Computed values

Within DFT-r2SCAN, ordered In1.5Al0.5O3 [R3, no. 146] ((11-20) in-plane biaxial strain of +1.5%, no out-of-plane cell relaxation) is found to have a conduction-band effective mass of 0.23 m_e. Cu7Ga [P2/m] was studied in DFT-PBE, where its mean bond length between the Ga site and its 12 nearest neighbours equals 2.614 Å. Within SevenNet-l3i5+D3(BJ) (machine-learned potential), As2Te2Se [R3m, no. 160] (lattice fixed to that of As2Te2S) is found to have a min. optical phonon freq. at Γ (imag. as negative) of 47.27 cm^-1. NbCoCu [Imma, no. 74] (ε_[001] = +1.2%, uniaxial) was studied in DFT-r2SCAN, where its cell volume per atom equals 13.4 Å3/atom. Mg4Fe2O7 [Cmce, no. 64] was studied in PBE+U, where its formation energy per atom equals -2.33 eV atom⁻¹. Within DFT-PBE, AlBSb2 [R3m, no. 160] is found to have a cell volume per atom of 24.6 Å3/atom. Within DFT-PBE, ordered Mg0.4Cd0.2Zn0.4O [R3m, no. 160] is found to have a formation energy per atom of -1.80 eV atom⁻¹. Within Stillinger-Weber (force field), ordered HgSe0.5Te0.5 [P3m1, no. 156] (ε_[11-20] = +3%, uniaxial) is found to have a cell volume per atom of 31.1 Å3/atom. Ga2Al2As3Sb [Pm] was studied in MACE-MPA-0 (machine-learned potential), where its bulk modulus K equals 64 GPa. Within PET-OMat-S (machine-learned potential), ordered Zr0.25Ti1.75N [Cm, no. 8] (+1% equibiaxial strain in (001)) is found to have an E_strain of 1.220 meV per atom and an average in-plane stress (σxx + σyy)/2 (tensile > 0) of 2.806 GPa. Within DFT-PBEsol, In2Ga3AlN6 [Cm] (-1.5% biaxial strain in the (001) plane) is found to have a unit cell dimension a of 11.88 Å, a b lattice parameter of 3.225 Å, a c lattice constant of 7.944 Å, a ρ_calc of 6.205 g/cm³, an average nearest-neighbor distance of 1.950 Å and a shortest Ga–neighbor distance in the first coordination shell of 1.927 Å. Cr2Te3 [R-3] was studied in DFT (LDA), where its net spin moment equals 0.01 μB/atom. When CrTe1.5 (alloy, P-31c) is measured, the saturation moment per atom is 0.72 μB (5 K, magnetisation isotherm).